DFT results

formula  symmetry  system  theory  remark  result  lab value
tin disulfide (SnS₂)  I4₁/amd  point defect In_Sn, 1 in 8  DFT-PBEsol  -  computed widest gap near the Fermi level 1.005 eV; computed gap between filled and empty levels 0.000 eV  SnS2 (P-3m1): band gap = 2.1 eV (n-type)
Ga2AlPAs2  P3m1  neutral Cu interstitial, 24-atom cell  BLYP  doubtful  computed widest gap near the Fermi level 0.594 eV  -
zirconium germanate (ZrGeO₄)  F222  under +1.5% of biaxial strain in the (110) plane (on the ordered crystal's own axes)  DFT-PBE  -  computed widest gap near the Fermi level 3.127 eV; computed gap between filled and empty levels 3.127 eV  -
ordered AlP₀.₅Sb₀.₅  R3m  -  HSE06@PBE  -  computed widest gap near the Fermi level 1.074 eV; computed gap between filled and empty levels 1.074 eV  -
ordered PbHf₀.₅Ti₀.₅O₃  I4mm  point defect Sb_Pb, 1 in 8  DFT-HSE06  -  computed widest gap near the Fermi level 2.686 eV; computed gap between filled and empty levels 0.677 eV; net spin moment of the cell 1 μB; largest spin moment on one atom 0.597 μB  -
Mg3ZnO4  R-3m  neutral O vacancy (next to 3 Mg and 3 Zn), 32-atom cell  PBEsol0  -  computed widest gap near the Fermi level 3.826 eV; computed gap between filled and empty levels 3.826 eV  -
Sn2BrI3  P3m1  neutral Sn vacancy (next to 6 I), 24-atom cell  optB88-vdW  doubtful: the moment doesn't fit the electron count, so bands are partly filled on this k-mesh  computed widest gap near the Fermi level 1.657 eV; computed gap between filled and empty levels 0.000 eV  -
willemite-II silicon nitride  I4̄3d  point defect O_N, 1 in 16  revPBE+D3(BJ)  -  computed widest gap near the Fermi level 3.690 eV; computed gap between filled and empty levels 0.000 eV  undoped Si3N4 (amorphous): band gap = 5.0 eV (stoichiometric)
BaSrTi2O6  R3m  neutral Ti vacancy (site 1 of 2), 30-atom cell  DFT-r2SCAN  -  computed widest gap near the Fermi level 1.784 eV; computed gap between filled and empty levels 0.000 eV  Ba0.5Sr0.5TiO3 (alloy, Pm-3m): optical gap = 3.05 eV (film, spin-coated at 5500 rpm on Si, annealed at 850 C, Tauc plot from reflectance)
Ga2AlSb3  Cm  -  SCAN  -  computed widest gap near the Fermi level 0.258 eV; computed gap between filled and empty levels 0.258 eV  -
MgZn3S3Te  P3m1  -  HSE06+D3(BJ)  -  computed widest gap near the Fermi level 1.362 eV; computed gap between filled and empty levels 1.362 eV  -
B-niobium pentoxide  C2/c  neutral point defect V_O (next to 3 Nb), 28-atom cell  HSE06@PBE  -  computed widest gap near the Fermi level 3.301 eV; computed gap between filled and empty levels 0.813 eV  undoped Nb2O5 (phase not stated): band gap = 3.4 eV (approximate)
Li2TaNbO6  R3  neutral Li-on-Ta antisite, 40-atom cell  DFT-PBE  -  computed widest gap near the Fermi level 3.363 eV; computed gap between filled and empty levels 0.000 eV  -
cubic rubidium hexaiodoplatinate  -  -  DFT-HSE06  -  computed widest gap near the Fermi level 1.287 eV; computed gap between filled and empty levels 1.287 eV  band gap = 1.33 eV (powder)
ordered In₀.₆Ga₀.₄P₀.₆As₀.₄  Imm2  neutral point defect V_In (site 2 of 3), 30-atom cell  DFT-r2SCAN  -  computed widest gap near the Fermi level 0.734 eV; computed gap between filled and empty levels 0.000 eV  -
tin nitride (Sn₃N₄)  I4₁/amd  point defect Sb_Sn (4-fold site), 1 in 12  mBJ  -  computed widest gap near the Fermi level 0.857 eV; computed gap between filled and empty levels 0.000 eV  undoped Sn3N4 (γ, spinel, Fd-3m): band gap = 1.6 eV (direct, approximate)
ordered Hf₀.₂₅Zr₀.₂₅Ti₀.₅O₂  I4̄m2  -  DFT-HSE06  -  computed widest gap near the Fermi level 5.171 eV; computed gap between filled and empty levels 5.171 eV  -
barium triselenide (BaSe₃)  P4̄2₁m  neutral point defect Seᵢ, 32-atom cell  HSE06@PBE  -  computed widest gap near the Fermi level 1.363 eV; computed gap between filled and empty levels 1.363 eV  undoped BaSe3 (P-421m): band gap = 1.6 eV (powder, optical absorption edge)
ordered Ge₀.₂₅Si₀.₇₅O₂  Cmmm  -  DFT-HSE06  -  computed widest gap near the Fermi level 5.589 eV; computed gap between filled and empty levels 5.589 eV  -
Cd2Zn4S3Te3  Cm  neutral Te vacancy (site 1 of 3), 36-atom cell  PBE0@PBE  -  computed widest gap near the Fermi level 2.646 eV; computed gap between filled and empty levels 2.646 eV  -
Cd₃SSe₂  Cm  point defect Br_Se (site 2 of 4), 25% Br  r2SCAN+D4  -  computed widest gap near the Fermi level 1.097 eV; computed gap between filled and empty levels 0.000 eV  -
Cd₃SeTe₂  Pm  neutral point defect Te_Se (site 2 of 2), 24-atom cell  RPBE  -  computed widest gap near the Fermi level 0.767 eV; computed gap between filled and empty levels 0.767 eV  -
ordered AgTa₀.₅Nb₀.₅O₃  R3̄  -  DFT-PBEsol  -  computed widest gap near the Fermi level 1.365 eV; computed gap between filled and empty levels 1.365 eV  -
tetragonal magnesium hydride  -  point defect In_Mg, 1 in 16  WC  -  computed widest gap near the Fermi level 2.479 eV; computed gap between filled and empty levels 0.000 eV  -
wurtzite ZnS  P63mc  under -0.5% of biaxial strain in the (0001) plane  HSE03  -  computed widest gap near the Fermi level 3.139 eV; computed gap between filled and empty levels 3.139 eV  unstrained ZnS (2H, P63mc): band gap = 3.91 eV (2 K, gap at Gamma)
MgGeTi₂O₆  R3  neutral point defect V_Ge, 40-atom cell  DFT-PBE  -  computed widest gap near the Fermi level 1.279 eV; computed gap between filled and empty levels 1.279 eV  -
ordered Sn₀.₅Ge₀.₂₅Si₀.₂₅O₂  Cmmm  -  DFT-PBE  -  computed widest gap near the Fermi level 1.100 eV; computed gap between filled and empty levels 1.100 eV  -
ordered Ge₀.₂₅Si₀.₇₅  Pmm2  point defect In_Si (site 2 of 3), under +1% of biaxial strain in the (100) plane ({110} on the underlying cubic axes), 1 in 24  DFT-PBE  -  computed widest gap near the Fermi level 0.269 eV; computed gap between filled and empty levels 0.000 eV  -
ReW₂NbS₈  Pmm2  neutral point defect Oᵢ, 24-atom cell  DFT (LDA)  -  computed widest gap near the Fermi level 0.597 eV; computed gap between filled and empty levels 0.597 eV  -
TiSiC2  P3m1  -  HSEsol  -  computed widest gap near the Fermi level 1.281 eV; computed gap between filled and empty levels 1.281 eV  -
In2SeS  P1  neutral Se vacancy (site 2 of 4), 32-atom cell  r2SCAN+D3(BJ)-ATM  -  computed widest gap near the Fermi level 0.678 eV; computed gap between filled and empty levels 0.678 eV  -
AlGa₂In₃P₆  P3m1  point defect Pb_Ga (site 1 of 2), 1 in 6  DFT-HSE06  doubtful: the moment doesn't fit the electron count, so bands are partly filled on this k-mesh  computed widest gap near the Fermi level 0.666 eV; computed gap between filled and empty levels 0.000 eV; net spin moment of the cell 0.500 μB; largest spin moment on one atom 0.055 μB  -